| Crystal | Symmetry | System | Method | Remark | Volume [Å³/atom] | measured |
|---|---|---|---|---|---|---|
| MgZnS₂ | P-4m2, #115 | (001) plane strained biaxially by +1.5% | vdW-DF3-opt2 | - | 21 | - |
| hexagonal diamond Si | P6₃/mmc, #194 | (11-20) plane strained biaxially by -3.6% | PET-OMat-S (machine-learned potential) | - | 19 | unstrained Si (Fd-3m): volume = 20.02 Å³/atom (298 K, diffraction) |
| C₂₂H₈S₆ | P-1, #2 | P = 1 GPa | PBEsol+D3(BJ) | - | 11 | C22H8S6 (P-1) at ambient pressure: volume = 12.17 Å³/atom (298 K, diffraction) |
| InAl7As7P | Cm | - | GFN1-xTB (tight binding) | - | 22 | - |
| Ti₃Ir₄ | I4/mmm, #139 | - | PET-OMat-S (machine-learned potential) | - | 15 | - |
| CdGeTeO6 | P312 | - | r²SCAN | - | 12 | - |
| Sc₃TaCo₄ | P4/mmm, #123 | (001) plane strained biaxially by -1% | MACE-MPA-0 (machine-learned potential) | - | 15 | - |
| Y₄CGa₂ | I4/mmm, #139 | - | r2SCAN+D3(BJ)-ATM | - | 24 | - |
| Cu₃InSn₃Bi | Pmm2, #25 | - | SevenNet-0 (machine-learned potential) | - | 23 | - |
| LaIrCu | Imma, #74 | - | r²SCAN | - | 18 | - |
| Cd4S2SeTe | P3m1 | - | PBEsol | - | 28 | - |
| YGaS₃ | Pnma, #62 | - | r²SCAN | - | 20 | - |
| Lu₃PdNi₂ | P4/mmm, #123 | - | MACE-MPA-0 (machine-learned potential) | - | 19 | - |
| Ge2HgS2Te | P-3m1 | - | r2SCAN+rVV10 | - | 22 | - |
| VCu₃ | Pm-3m, #221 | - | PBEsol | - | 12 | - |
| W₃Mo₂ | Fmmm, #69 | - | r²SCAN | - | 16 | - |
| C18H10Cl2O2S2 | P-1 | -1.5% uniaxial strain along [100] | rVV10 | - | 11 | unstrained C18H10Cl2O2S2 (P-1): volume = 11.20 Å³/atom (130 K, diffraction) |
| MoMnIr₆ | P-6m2, #187 | - | MACE-MPA-0 (machine-learned potential) | not the ground state | 14 | - |
| Al2PAs | R3m | -1.6% biaxial strain in the (10-10) plane | GFN1-xTB (tight binding) | - | 21 | - |
| BaMnFeP₂O₈ | R3, #146 | - | CHGNet 0.3.0 (machine-learned potential) | not the ground state | 13 | - |
| Rb₃NiH₆ | Fm-3m, #225 | - | r²SCAN | - | 16 | - |
| Sr₂YScAg₄Zn₄ | C2/m, #12 | - | HSE06 | - | 24 | - |
| Hf₆WSi | Pm-3, #200 | - | HSE06 | - | 20 | - |
| Ru₄SiGe | Pmn2₁, #31 | - | HSE06 | - | 13 | - |
| Hf₄AlC₃ | P6₃/mmc, #194 | (11-20) plane strained biaxially by -0.5% | MACE-MPA-0 (machine-learned potential) | - | 14 | - |
| Ba3Sr3Pb2SbGe3 | C2 | -1% biaxial strain in the (010) plane | PBEsol | - | 33 | - |
| Ga₈P₄As₃Sb | P3m1, #156 | - | GFN1-xTB (tight binding) | - | 24 | - |
| Ba₂Zn₇Tl | P-4m2, #115 | - | optPBE-vdW | - | 24 | - |
| ScNiO₃ | Pnma, #62 | - | PET-OMat-S (machine-learned potential) | - | 10 | - |
| InAl₂As₃ | Imm2, #44 | - | PBEsol | - | 25 | - |
| Sr₃MoO₆ | C2/m, #12 | P = 5 GPa | CHGNet 0.3.0 (machine-learned potential) | - | 15 | - |
| Rb2SrSn2S4 | C2/m | +1% biaxial strain in the (001) plane | PBEsol | - | 30 | - |